Q: What does r2SCAN+U give for cubic CsRbV$_2$F$_6$ in Fm$\bar{3}$m?
A: The magnetic moment is 0.00 μB/atom.

Q: What does PBE give for UFeSi2 in P21/m?
A: The magnetic moment is 0.43 μB/atom.

Q: What does r2SCAN+rVV10 give for orthorhombic RbScF$_4$ in Pmmn?
A: The magnetic moment is 0.00 μB/atom.

Q: What does r2SCAN+D3 give for orthorhombic iodine (I) in Ccce?
A: The magnetic moment is 0.00 μB/atom.

Task: estimate the r2SCAN result for PbSn3 in P-6m2.
Answer: magnetic moment 0.00 μB/atom

Q: What does r2SCAN give for Al2S3 in P3m1?
A: The magnetic moment is 0.00 μB/atom.

Q: What does r2SCAN give for hexagonal Nd$_5$Fe$_4$Ni$_{15}$B$_6$ in P6/mmm (remark: 4f moments left out; the magnetic order is undecided)?
A: The magnetic moment is 0.00 μB/atom.

Task: estimate the PBE result for PdTiF6 in R-3.
Answer: magnetic moment 0.00 μB/atom

Task: estimate the r2SCAN+rVV10 result for monoclinic Hg$_2$PtI$_6$ in P2$_1$/c.
Answer: magnetic moment 0.00 μB/atom

Task: estimate the PBE result for YMg2Si in Cmcm.
Answer: magnetic moment 0.00 μB/atom

Task: estimate the r2SCAN result for tetragonal RbMgBr$_3$ in P4/mbm.
Answer: magnetic moment 0.00 μB/atom

Q: What does r2SCAN give for hexagonal K$_3$MnO$_3$I in P6$_3$/m?
A: The magnetic moment is 0.00 μB/atom.

Q: What does r2SCAN+U give for monoclinic CaTaMoO$_6$ in P2$_1$?
A: The magnetic moment is 0.00 μB/atom.

Task: estimate the r2SCAN result for orthorhombic Li$_5$CuS$_3$ in Cccm.
Answer: magnetic moment 0.00 μB/atom

Task: estimate the r2SCAN result for Au2InAl2 in P-3m1.
Answer: magnetic moment 0.00 μB/atom

Task: estimate the HSEsol result for MgTiS2Cl2 in P-3m1.
Answer: magnetic moment 0.00 μB/atom

Q: What does r2SCAN+U give for CsBaCrF6 in P3m1 (remark: the magnetic order is undecided)?
A: The magnetic moment is 0.33 μB/atom.

Task: estimate the r2SCAN result for Li4SmMg4Cd in P4/m (remark: 4f moments left out).
Answer: magnetic moment 0.00 μB/atom

Q: What does r2SCAN give for monoclinic Pa$_2$VO$_6$ in C2/c?
A: The magnetic moment is 0.33 μB/atom.

Q: What does r2SCAN give for NaIrB in P63/mmc?
A: The magnetic moment is 0.00 μB/atom.

Q: What does r2SCAN give for Ba2FeMoO6 in P4/mmm (remark: the magnetic order is undecided)?
A: The magnetic moment is 0.40 μB/atom.
In the lab, Ba2FeMoO6 (Fm-3m) shows a net moment of 0.39 μB/atom (give or take 0.1, with Fe on 1.5% of the Mo sites, at 5 K, by SQUID magnetometry, on a polycrystal).

Q: What does r2SCAN give for triclinic K$_2$Zn$_3$Nb$_2$S$_9$ in P1?
A: The magnetic moment is 0.00 μB/atom.

Q: What does PBE give for cubic potassium hexafluorovanadate(V) (KVF$_6$) in Fm$\bar{3}$m?
A: The magnetic moment is 0.00 μB/atom.

Task: estimate the r2SCAN result for tetragonal Ba$_2$YO$_3$Cl in P4/nmm.
Answer: magnetic moment 0.00 μB/atom